DFT results

Formula  Space group  Case  Method  Remark  Maximum zone-center phonon frequency (no LO-TO splitting) [cm⁻¹]  measured
SnSi  F-43m  -4.5% biaxial strain in the (111) plane, other dimensions held  PET-MAD-S 1.6+D3(BJ) (machine-learned potential)  without LO-TO splitting  388  -
La2Au4AgGa  R-3m  -  MACE-MPA-0 (machine-learned potential)  without LO-TO splitting  111  -
wurtzite CdTe  P63mc  -  PET-MAD-S 1.6+D3(BJ) (machine-learned potential)  without LO-TO splitting  147  CdTe (F-43m): highest zone-centre phonon = 141 cm⁻¹ (Raman scattering)
ordered W0.5Mo0.5N  Cc  -  SevenNet-0 (machine-learned potential)  without LO-TO splitting  701  -
KLiTa2S6  Cmmm  -  MACE-MPA-0 (machine-learned potential)  without LO-TO splitting  413  -
S1 Se1 W1  R3m  (0001) plane strained biaxially by +1.5%, remaining dimensions unchanged  PBE+D3(BJ)  without LO-TO splitting  410  S1 Se1 W1 (Janus 2H-type monolayer, P3m1): highest zone-centre phonon = 420 cm⁻¹ (monolayer, 298 K, Raman)
B2 CoFe  Pm-3m  -  MEAM (force field)  without LO-TO splitting  287  -
Bi2 Co3 Cr3  P-6m2  -  MACE-MPA-0 (machine-learned potential)  without LO-TO splitting  260  -
Br1 Cu1 Lu1 N1  P3m1  at the lattice parameters of LuCuNI  PBE  without LO-TO splitting  558  -
Al2 Ga1 In1 P4  R3m  -2% equibiaxial strain in (0001)  PBEsol  without LO-TO splitting  466  -
S1 Se1 Zr1  C2/m  -  optB88-vdW  without LO-TO splitting  306  -
stishovite (silica)  P4_2/mnm  uniaxial strain ∥ [100]: -3%  PBEsol  without LO-TO splitting  942  unstrained SiO2 (P42/mnm): highest zone-centre phonon = 966.2 cm⁻¹ (Raman)
tin selenide (SnSe)  -  nanosheet  PET-OMat-S (machine-learned potential)  without LO-TO splitting  164  -
ordered Sc0.75In0.25N  Pmmm  sheared by +1.5% between the [100] and [010] axes  PBE  without LO-TO splitting  578  -
CsCl-type MgPd  Pm-3m  -  SevenNet-0 (machine-learned potential)  without LO-TO splitting  187  -
cubic aluminum nitride  F-43m  -  MACE-MPA-0 (machine-learned potential)  without LO-TO splitting  617  AlN (F-43m): highest zone-centre phonon = 646 cm⁻¹ (film, infrared spectroscopic ellipsometry)
SbAuPdSn  P3m1  -  PBEsol  without LO-TO splitting  187  -
Ag1 Mg1 P1  Pnma  -  revPBE+D3  without LO-TO splitting  329  -
Au5 Cu1 Sn6  P-3m1  -  SevenNet-0 (machine-learned potential)  without LO-TO splitting  157  -
Cd1 H2 O2  P-3m1  uniaxial strain ∥ [0001]: -0.5%  LDA  without LO-TO splitting  3543  unstrained Cd1 H2 O2 (P-3m1): highest zone-centre phonon = 3607 cm⁻¹ (powder, infrared absorption)
Cd2 I1 P1  P3m1  -  PBEsol  without LO-TO splitting  301  -
Cd1 Hg1 S1 Se1  R3m  1 GPa  PET-MAD-S 1.6 (machine-learned potential)  without LO-TO splitting  249  -
rock-salt hafnium carbide  Fm-3m  +0.5% equibiaxial strain in (001)  SevenNet-0 (machine-learned potential)  without LO-TO splitting  362  -
C5 Hf1 Si4  Cm  -  GFN1-xTB (tight binding)  without LO-TO splitting  818  -
CuCd  Pm-3m  +1% biaxial strain in the (001) plane  optB88-vdW  without LO-TO splitting  149  -
Ag2 Mn1 Sn1  Fm-3m  -  PBE  without LO-TO splitting  133  -
NbNiSi  F-43m  -  PBE  without LO-TO splitting  298  -
RuPt  P4/mmm  +0.8% biaxial strain in the (001) plane  WC  without LO-TO splitting  207  -
lead bromide (PbBr2)  P4_2/mnm  -0.5% equibiaxial strain in (001)  PBEsol  without LO-TO splitting  150  -
B20 ruthenium monosilicide  -  -  PET-OMAD-S (machine-learned potential)  without LO-TO splitting  434  -
Ge2 S3 Sn1  Immm  -  WC  without LO-TO splitting  225  -
Bi1 Sb1 Te3  -  nanosheet  LDA  without LO-TO splitting  173  -